{"formula": "AgTlSnCl3F3", "sg": "P1, No. 1", "xc": "DFT-PBEsol", "static dielectric constant": 8.8}
{"formula": "LaNi2Al3", "sg": "P6/mmm", "xc": "DFT-PBEsol", "min. optical phonon freq. at Γ (imag. as negative) [cm-1]": 115.8, "phonon contribution to the basal-plane electrical resistivity at 300 K [μΩ·cm]": 31.78, "e-ph resistivity at 300 K (I ∥ c) [μΩ·cm]": 20.31, "electron-phonon mass enhancement parameter λ": 0.580, "conduction-electron mean free path at 300 K [nm]": 5.150}
{"formula": "Sc2RuSn", "sg": "P4/mmm", "xc": "hybrid DFT (HSE06)", "computed band-gap energy [eV]": 0.00}
{"formula": "MgGaAlSeSTe2", "sg": "P1, No. 1", "xc": "DSH", "computed band-gap energy [eV]": 3.06}
{"formula": "nickel nitride", "sg": "P-6m2, No. 187", "xc": "PET-OMat-S (machine-learned potential)", "mean atomic volume [A^3/atom]": 9.7}
{"formula": "WNi3", "sg": "Pm-3n, No. 223", "xc": "PET-OMat-S (machine-learned potential)", "bulk modulus [GPa]": 242}
{"formula": "TaFe2Rh", "sg": "I4/mmm, No. 139", "case": "with the lattice vectors of CrFe2Rh", "xc": "BEEF-vdW", "density of states within about 0.2 eV of the Fermi energy [states/eV per atom]": 1.013, "mean magnitude of the group velocity on the Fermi surface [10⁵ m/s]": 2.879, "near-EF spin polarization [%]": -44.72, "largest on-site spin moment [Bohr magnetons]": 2.063}
{"formula": "ScPt2Zn", "sg": "P4/mmm, No. 123", "xc": "MS-PBEl", "formation energy from the elements [eV per atom]": -0.96}
{"formula": "nickel germanide", "sg": "P4/nmm, No. 129", "xc": "DFT-PBEsol", "phonon contribution to the basal-plane electrical resistivity at 300 K [μΩ·cm]": 13.00, "e-ph resistivity at 300 K (I ∥ c) [μΩ·cm]": 7.864, "electron-phonon mass enhancement parameter λ": 0.251, "conduction-electron mean free path at 300 K [nm]": 12.65, "measured": "NiGe (Pnma): resistivity = 15 μΩ cm (film), resistivity = 22 μΩ cm (film, 295 K)"}
{"formula": "Fr2Na3Cl5", "sg": "C2/m", "xc": "DFT-PBEsol", "me* [m0]": 0.36}
{"formula": "GeSiC", "sg": "P-3m1, No. 164", "xc": "DFT-PBEsol", "formation energy from the elements [eV per atom]": 0.50}
{"formula": "In3Al3NP5", "sg": "P3m1, No. 156", "xc": "DFT (r2SCAN)", "mean atomic volume [A^3/atom]": 21.3}
{"formula": "LiAlS2", "sg": "I-42d", "xc": "optPBE-vdW", "mean atomic volume [A^3/atom]": 20.1}
{"formula": "Na2HgSnS3Te", "sg": "Cm, No. 8", "xc": "DFT-PBEsol", "formation energy from the elements [eV per atom]": -0.58}
{"formula": "InB3P3Sb", "sg": "R3m", "xc": "DFT-PBEsol", "mean atomic volume [A^3/atom]": 16.0}
{"formula": "Ca2BiInS5", "sg": "Cmc21, No. 36", "xc": "PET-MAD-S 1.6 (machine-learned potential)", "mean atomic volume [A^3/atom]": 23.8}
{"formula": "La2CdSi", "sg": "Pmmm, No. 47", "xc": "r2SCAN+SOC", "remark": "doubtful", "mean magnitude of the group velocity on the Fermi surface [10⁵ m/s]": 2.861}
{"formula": "SrZn2N2", "sg": "P-3m1, No. 164", "xc": "DFT (r2SCAN)", "formation energy from the elements [eV per atom]": -0.43}
{"formula": "RuCoNiAl3", "sg": "P4mm, No. 99", "xc": "DFT (r2SCAN)", "min. optical phonon freq. at Γ (imag. as negative) [cm-1]": 143.7}
{"formula": "Ba2Zn2GePb", "sg": "Amm2, No. 38", "xc": "DFT (r2SCAN)", "computed band-gap energy [eV]": 0.00}
{"formula": "Cd3Se2Te", "sg": "Pmm2, No. 25", "xc": "GW (G0W0 from PBEsol)", "computed smallest valence-to-conduction band gap at the same k-point [eV]": 0.977}
{"formula": "Zn3STe2", "sg": "Cc, No. 9", "xc": "optB86b-vdW", "computed band-gap energy [eV]": 1.20}
{"formula": "Ca2ScO3Cl", "sg": "P4/nmm", "case": "on the lattice of Sr2ScO3Cl", "xc": "HSE06+BSE", "n_BSE(589 nm)": 1.995}
{"formula": "Al3Ga2Sb2As3", "sg": "Cm, No. 8", "xc": "DFT-PBEsol", "mean atomic volume [A^3/atom]": 25.0}